crystal; symmetry; case; functional; remark; result; lab value
AuBiOTe; P4/nmm; -; HISS+SOC; -; volume 20.7 Å³/atom; -
In2Te; C2/m; -; r2SCAN meta-GGA; doubtful; density of states within about 0.2 eV of the Fermi level 0.350 states/eV per atom; -
zinc-blende CdTe; F-43m; -; r2SCAN meta-GGA; -; "lattice constant a 6.558 Å; density 5.654 g/cm³; mean distance to the nearest neighbour 2.839 Å; mean distance from Cd to its 4 nearest neighbours 2.839 Å"; a = 6.48 Å (β, cubic), density = 5.86 g/cm³ (cubic)
Zr2SiP3; P-4m2; -; MACE-MPA-0 (machine-learned potential); -; "shear modulus (Hill average) 89.91 GPa; Young's modulus (Hill average) 224.1 GPa; elastic constant C11 284.7 GPa; elastic constant C12 79.01 GPa; elastic constant C13 84.29 GPa; elastic constant C33 259.9 GPa"; -
IBr3Cl4; Pm; -; PET-OMat-S+D3(BJ) (machine-learned potential); -; formation energy -0.45 eV/atom; -
V6Mo3TiCr2; Immm; -; SCAN+rVV10; -; density of states within about 0.4 eV of the Fermi level 1.120 states/eV per atom; -
MgBr2; I-42d; lattice parameters set to MgCl2 values; DFT (PBEsol); without LO-TO splitting; highest zone-center phonon 314 cm-1; -
MgZn5Se4Te2; P3m1; -; PBEsol+U; -; hole mass (harmonic mean over directions) 0.287 m_e; -
Ti2MoPt; Fm-3m; -; vdW-DF2; -; "density of states within about 0.2 eV of the Fermi level 0.470 states/eV per atom; mean Fermi velocity 3.305 10⁵ m/s"; -
In5N2PAs2; R3m; -; r2SCAN meta-GGA; without LO-TO splitting; highest zone-center phonon 527 cm-1; -
HfV3P2; I4mm; (110)-plane biaxial strain: +1.5%; HSE06 hybrid DFT; -; lowest optical phonon at the zone centre (negative if imaginary) 101.3 cm⁻¹; -
CoPd7; Fm-3m; -; PET-OMat-S (machine-learned potential); without LO-TO splitting; highest zone-center phonon 229 cm-1; -
TiOsP; P-62m; -; DFT (PBEsol); -; volume 13.6 Å³/atom; -
Na3LiTe2; P-4m2; -; HSE06+BSE; -; refractive index at 589 nm with excitons 2.643; -
TaNbCo4Al6; I4/mmm; +1% biaxial strain in the (100) plane; PET-OMAD-S (machine-learned potential); without LO-TO splitting; highest zone-center phonon 381 cm-1; -
Na2LiRhH6; P-3m1; (0001)-plane biaxial strain: -0.8%; AM05; -; "energy relative to the unstrained cell 0.420 meV/atom; mean in-plane stress, positive in tension -0.488 GPa"; -
Cu3Au-type PtNi3; -; (110)-plane biaxial strain: +2%; PET-OMat-S (machine-learned potential); -; lowest optical phonon at the zone centre (negative if imaginary) 137.7 cm⁻¹; -
CaLa2TiO6; C2/m; -; r2SCAN meta-GGA; -; hole mass (harmonic mean over directions) 1.917 m_e; -
CaMg2Ag2; I4/mmm; -; HSE06 hybrid DFT; -; density of states within about 0.2 eV of the Fermi level 0.408 states/eV per atom; -
4H-SnS2; P6_3mc; applied [0001]–[1-100] shear of +3.6%; evGW0@r²SCAN; -; calculated band gap 2.62 eV; unstrained SnS2 (4-layer polytype, P63mc): band gap = 2.22 eV (optical absorption)
K3VO4; I-42m; -1% biaxial strain in the (001) plane; r2SCAN meta-GGA; -; "lowest optical phonon at the zone centre (negative if imaginary) 55.31 cm⁻¹; mean electronic relative permittivity 2.485; long-wavelength refractive index (mean over directions) 1.577; birefringence (extraordinary less ordinary index) 0.004"; -
Cd2HgZnSe4; P3m1; -; PET-MAD-S 1.6+D3(BJ) (machine-learned potential); -; "elastic constant C44 14.46 GPa; Poisson's ratio (Hill average) 0.356; longitudinal speed of sound in a polycrystal 3.469 km/s; transverse speed of sound in a polycrystal 1.641 km/s; elastic Debye temperature 183.3 K"; -
A15 Ta3Au; -; +0.5% strain applied along the [001] axis; DFT (PBEsol); -; lowest optical phonon at the zone centre (negative if imaginary) 72.79 cm⁻¹; -
AuPdSn; P4/nmm; lattice parameters set to AuInSn values; HSE06 hybrid DFT; -; calculated band gap 0.00 eV; -